Calculated properties

Formula  Symmetry  System  measured  Functional  Remark  Result
MoHg6  Fm-3m, No. 225  -  -  DFT-PBEsol  -  volume per atom 21.7 Å3/atom
sodium ferrite  C2/m, No. 12  -0.75% (001) biaxial strain  unstrained NaFeO2 (Pna21): volume 13.60 Å³/atom (diffraction)  DFT-PBE  -  volume per atom 10.7 Å3/atom
beta-silicon nitride  -  -2.4% (0001) biaxial strain  -  non-SCC DFTB (tight binding)  -  strain-induced change in total energy 23.97 meV/atom; avg. in-plane stress (+ = tension) -15.61 GPa
GeGaSbS4  I-4m2, No. 119  -  -  DFT-PBE  without LO-TO splitting  highest optical phonon frequency at Γ 240 cm⁻¹
CdZnO2  P3m1, No. 156  +2.4% equibiaxial strain in (0001), other strain components zero  -  LAK  -  calculated min. direct gap 0.594 eV
Ta3Mo  P4/mmm, No. 123  -1.5% (001) biaxial strain  -  EAM (force field)  -  softest optical mode frequency at q = 0 (negative if unstable) 84.55 cm⁻¹
magnesium orthosilicate  P-3m1, No. 164  +3% (10-10) biaxial strain  unstrained Mg2SiO4 (Fd-3m): highest zone-centre phonon 834 cm⁻¹ (Raman)  r2SCAN+D3(BJ)  without LO-TO splitting  highest optical phonon frequency at Γ 943 cm⁻¹
B2 PdZn  Pm-3m  -  PdZn (P4/mmm): volume 14.06 Å³/atom (diffraction)  PET-MAD-S 1.6 (machine-learned potential)  -  volume per atom 13.9 Å3/atom
SrCaSn2O6  P4/mmm, No. 123  -  -  DFT-PBE  doubtful  hole eff. mass (directional harmonic avg.) 1.040 m_e
CrMoN2  Pmm2, No. 25  -1.5% (001) biaxial strain  -  DFT-PBEsol  -  volume per atom 8.7 Å3/atom
NaSb  P63/mmc, No. 194  NiAs-type before relaxation  NaSb (P21/c): density 4.03 g/cm³ (X-ray)  DFT-PBE  -  crystallographic density Dx 4.105 g/cm3; nearest-neighbor distance averaged over all atoms 2.986 Å; length of lattice vector a 4.906 Å; c lattice constant 5.620 Å; shortest Na–X distance (X any atom) 2.810 Å
Zn8S7Te  P3m1, No. 156  -  -  HSE06@PBE  -  calculated min. direct gap 0.994 eV